DFT results

| Formula | Space group | Case | Functional | Remark | Result | measured |
|---|---|---|---|---|---|---|
| MgSnO3 | R32 | -1.2% uniaxial strain along [11-20] | DFT-PBEsol | - | energy relative to the unstrained cell 1.135 meV/atom; uniaxial stress, positive in tension -2.462 GPa | - |
| Ge3Si3P4As2 | - | nanosheet, ε_biax = +4% in plane | PET-OMat-S+D3(BJ) (machine-learned potential) | - | energy relative to the unstrained cell 27.48 meV/atom; mean in-plane stress, positive in tension 3.246 N/m | - |
| ordered Ta0.25Nb0.75Co2 | P-4m2, #115 | -1% biaxial strain parallel to (001) | MACE-MPA-0 (machine-learned potential) | - | volume 12.7 Å³ per atom | - |
| TaPbO3Se | Amm2, #38 | - | DFT-PBE | - | density of states within about 0.2 eV of the Fermi level 0.513 states/eV per atom | - |
| NiPtCoFe | Pmmm, #47 | - | DFT-r2SCAN | - | magnetic moment 1.48 μB per atom | NiPtCoFe (alloy, Fm-3m): saturation moment per atom 1.452 μB (50 K, isothermal magnetization) |
| zinc germanium nitride | P-6m2, #187 | - | PBE+D3(BJ) | - | formation energy 0.69 eV per atom | - |
| wurtzite aluminum nitride | P63mc, #186 | under uniaxial strain of -2.25% in the [11-20] direction, other dimensions fixed | DFT-PBE | - | energy relative to the unstrained cell 6.655 meV/atom; uniaxial stress, positive in tension -8.913 GPa | - |
| VWS4 | P-6m2, #187 | - | LDA (VWN) | - | magnetic moment 0.04 μB per atom | - |
| ordered RbIn0.5Ga0.5Se2 | I-42m, #121 | - | DFT-PBEsol | - | volume 28.6 Å³ per atom | - |
| SnSiO4 | P2 | +2% uniaxial strain along [010] | PBEsol+D3 | - | hole mass (harmonic mean over directions) 4.211 m_e | - |
| ordered ZrS0.5Se1.5 | P-3m1, #164 | - | PBE+D3(BJ) | - | formation energy -1.42 eV per atom | - |
| Be3BaO4 | P-62c, #190 | - | revPBE | doubtful | hole mass (harmonic mean over directions) 1.799 m_e | - |
| anatase vanadium dioxide | I41/amd, #141 | at the lattice parameters of NbO2 | DFT-PBE | doubtful: the gap is so narrow that the bands may be crossed or inverted | theoretical band gap 0.04 eV | unstrained VO2 (phase not stated): band gap 0.6 eV (approximate value) |
| WTiLi2O6 | R3, #146 | - | PBEsol+U | doubtful | electron effective mass 1.41 electron masses | - |
| ordered ZnSe0.5Te0.5 | P3m1, #156 | - | DFT-PBE | - | elastic constant C13 26.34 GPa; elastic constant C33 95.90 GPa; elastic constant C44 19.77 GPa; Poisson's ratio (Hill average) 0.291; longitudinal speed of sound in a polycrystal 3.883 km/s; transverse speed of sound in a polycrystal 2.109 km/s | - |
| GaInTe3 | Cm, #8 | - | DFT (LDA) | - | theoretical band gap 0.18 eV | - |
| ZrPI | - | nanosheet, ε_biax = +3% in plane | DFT (LDA) | - | electron effective mass 0.62 electron masses | - |
| ordered SnS0.5SeTe0.5 | - | nanosheet, at the lattice parameters of Zr2SSe2Te | DFT-PBE | - | mean distance to the nearest neighbour 2.691 Å; height between the outermost atoms 3.534 Å; mean distance from the Sn site to its 6 nearest neighbours 2.744 Å | - |
| MnP-type VAs | Pnma | - | DFT (LDA) | - | density of states within about 0.2 eV of the Fermi level 0.572 states/eV per atom | - |
| tungsten disulfide | - | nanosheet, ε_biax = +2% in plane | DFT-PBE | - | lowest optical phonon at the zone centre (negative if imaginary) 280.9 cm⁻¹ | - |
| indium antimonide-I | - | - | MACE-MPA-0 (machine-learned potential) | - | bulk modulus 40 GPa | bulk modulus 47.4 GPa (zincblende) |
| Sn4S5Se3 | Cm | +0.8% uniaxial strain along [100] | DFT-PBEsol | - | longest distance from Sn to its first shell of neighbours 2.702 Å; mean transverse strain -0.185 % | - |
| ordered In0.5GaAl0.5O3 | R3, #146 | - | PBE+D3(BJ) | doubtful | hole mass (harmonic mean over directions) 1.596 m_e | - |
| BaPb2Zr3O9 | Amm2 | +1% uniaxial strain along [100] | PET-OMAD-S (machine-learned potential) | - | energy relative to the unstrained cell 0.997 meV/atom; uniaxial stress, positive in tension 2.160 GPa | - |
| NiPtPd2Fe4 | C2/m, #12 | at the lattice parameters of Fe4Co2PtNi | DFT-PBEsol | - | magnetic moment 1.59 μB per atom | - |
| marcasite-type RuAs2 | Pnnm | - | DFT-PBE | - | theoretical band gap 0.46 eV | band gap 0.8 eV (powder, 300 K, optical reflectance) |
| GaAl3S6 | R3 | +1.6% biaxial strain in the (0001) plane, other dimensions held | HSE06+D3(BJ) | - | theoretical smallest direct gap 2.890 eV | - |
| ZnCd2 | P63/mmc, #194 | P = 6 GPa | DFT-r2SCAN | - | volume 18.2 Å³ per atom | - |
| FeTi2S2Se2 | C2/m | - | r2SCAN+rVV10 | - | density of states within about 0.2 eV of the Fermi level 0.543 states/eV per atom | - |
| Mo3Ti3C2N4 | P3m1, #156 | - | optB86b-vdW | - | density of states within about 0.4 eV of the Fermi level 0.434 states/eV per atom | - |
| lonsdaleite silicon | - | - | GFN1-xTB (tight binding) | - | shear modulus (Hill average) 44.82 GPa; Young's modulus (Hill average) 113.9 GPa; elastic constant C11 151.0 GPa; elastic constant C12 53.50 GPa; elastic constant C13 41.49 GPa | Si (Fd-3m): shear modulus 66.6 GPa (isotropic aggregate from single-crystal data), Young's modulus 162 GPa |
| ordered Cd0.5Zn0.5Se | R3m, #160 | +2% biaxial strain parallel to (0001) | PBE+D3(BJ) | - | energy relative to the unstrained cell 5.624 meV/atom; mean in-plane stress, positive in tension 1.816 GPa | - |